## InGaS3 (Cm, No. 8)
HSE06@PBE results
theoretical largest gap near E_F: 1.445 eV
theoretical HOMO-LUMO energy gap ΔE_HL: 1.445 eV
experimental value: InGaS3 (P61): band gap = 2.73 eV (imaging spectroscopic ellipsometry)

## CuPt-type InGaAs2, neutral In vacancy defect, 28-atom cell, from the pure elements
PBEsol results
formation energy E_f: 2.90 eV

## (0001) beta-Ge3N4 surface, 4.6 Å film
LDA results
VBM depth below vacuum: 6.41 eV

## Cd3HgZnSe5 (Cm, No. 8)
r²SCAN results
theoretical energy gap: 0.71 eV

## C15 NbCr2 (Fd-3m), neutral Cr vacancy, 24-atom cell
PBEsol results
remark: doubtful: the average over energy may be far from the value at the Fermi level itself, and can even change the other way
density of states within about 0.4 eV of the Fermi energy: 1.023 states/eV per atom

## MnP-type ZrTe
PET-OMat-S (machine-learned potential) results
formation energy per atom: -0.89 eV atom⁻¹

## LiGdSe2 (R-3m, No. 166), neutral Gd-on-Li antisite defect, 28-atom cell
PBEsol results
theoretical largest gap near E_F: 0.719 eV
theoretical HOMO-LUMO energy gap ΔE_HL: 0.000 eV

## VCo3N (Pm-3m, No. 221)
PBEsol results
atomic volume: 10.1 Å³ per atom

## (11-20) InGaNAs surface (P3m1, No. 156), 5.6 Å film
PBEsol results
VBM depth below vacuum: 5.14 eV

## rock-salt ScSb (Fm-3m), (001) surface, 11.8 Å film
PBE results
theoretical energy gap: 0.00 eV

## (100) WMoSi4 surface (Cmmm, No. 65), 11.2 Å film
PBE results
remark: doubtful: it includes the strain energy of another functional's geometry
γ_surf: 2.24 J/m^2

## Mg2SnSiP4 (I-4, No. 82)
PBEsol+SOC results
harmonic average of the effective mass of holes over crystal directions: 0.369 m_e

## (10-10) Ga3PAs2 surface (P63mc, No. 186), 3.4 Å film
PBEsol results
CBM depth below vacuum: 3.54 eV

## alpha-Si3N4 (P31c)
r²SCAN results
theoretical largest gap near E_F: 5.339 eV
theoretical HOMO-LUMO energy gap ΔE_HL: 5.339 eV
experimental value: optical gap = 5.6 eV (powder, diffuse reflectance edge)

## ZrTi2N3 (P-3m1, No. 164), neutral Ti vacancy defect, 24-atom cell, from the pure elements
revPBE results
remark: doubtful: it includes the strain energy of another functional's geometry
formation energy E_f: 3.47 eV

## Ta2AsP (Imm2, No. 44)
r²SCAN results
formation energy per atom: -0.82 eV atom⁻¹

## InGaTe2 (P-6m2, No. 187)
MACE-MPA-0+D3(BJ) (machine-learned potential) results
atomic volume: 32.3 Å³ per atom

## (001) Si-I surface, 21.8 Å film, hydrogen-capped
LDA results
VBM depth below vacuum: 4.91 eV

## (100) TiMoGe2Si2 surface (C2, No. 5), 6.3 Å film
PBEsol results
theoretical energy gap: 0.00 eV

## Si6GeC5 (Pm, No. 6)
PBE results
formation energy per atom: 0.32 eV atom⁻¹

## (11-20) θ-TaN surface, 10.2 Å film
PBE results
work function Φ: 4.51 eV
experimental value: TaN (phase not stated): work function = 4.3 eV (film, approximate, gate metal)

## TiTaAl6 (P4/mmm, No. 123)
revTPSS results
density of states within about 0.4 eV of the Fermi energy: 0.309 states/eV per atom

## TiSi (Cmmm), (010) surface, 8.2 Å film
PBE results
density of states within about 0.2 eV of the Fermi energy: 0.847 states/eV per atom

## Pb4HfZrTi2O12 (Imm2, No. 44)
revPBE results
remark: doubtful: it includes the strain energy of another functional's geometry
formation energy per atom: -2.23 eV atom⁻¹